GGA-PBE predicts that BaBi₂Cr₂O (P4/mmm, #123) has a magnetic moment per atom of 0.99 Bohr magnetons per atom.
r²SCAN gives Br₂Ti (Fm3̄m, #225) a magnetic moment per atom of 0.67 Bohr magnetons per atom.
DFT-LDA predicts that CrGeTe₃ (R3̄, #148) ((0001)-plane biaxial strain: +2%) has a magnetic moment per atom of 0.60 Bohr magnetons per atom. When CrGeTe3 (R-3) is measured, the net moment is 0.6 μB/atom (roughly, at 2 K, by SQUID magnetometry, on a single crystal).
GGA-PBEsol predicts that B₂Fe (P6/mmm, #191) (+2.4% uniaxial deformation along [0001]) has a magnetic moment per atom of 0.22 Bohr magnetons per atom.
GGA-PBE gives L10 FePd a magnetic moment per atom of 1.68 Bohr magnetons per atom. Experiment gives FePd (alloy, Fm-3m) a saturation moment per atom of 1.685 μB (magnetic induction).
GGA-PBE predicts that NbO₄V (Pc, #7) has a magnetic moment per atom of 0.33 Bohr magnetons per atom.
PBE+U predicts that Mg₃MnNi₃O₈ (R3̄m, #166) has a magnetic moment per atom of 0.20 Bohr magnetons per atom.
GGA-PBEsol gives CdMnS₃Zn (Imm2, #44) ((001)-plane biaxial strain: +1.5%) a magnetic moment per atom of 0.00 Bohr magnetons per atom.
WC gives AgFe₆Sn₄ (R3̄m, #166) a magnetic moment per atom of 1.12 Bohr magnetons per atom.
r²SCAN predicts that cubic CoLaO₃ (Pm3̄m, #221) has a magnetic moment per atom of 0.27 Bohr magnetons per atom. Measurements on CoLaO3 (phase not stated) find a saturation moment per atom of 0.12 μB (10 K, tensile-strained epitaxial film on LSAT(110), magnetization curve).
r²SCAN predicts that Ca₂MnO₉P₂ (C2/c, #15) has a magnetic moment per atom of 0.21 Bohr magnetons per atom.
GGA-PBE gives CdCu₂O₃ (P3m1, #156) a magnetic moment per atom of 0.20 Bohr magnetons per atom.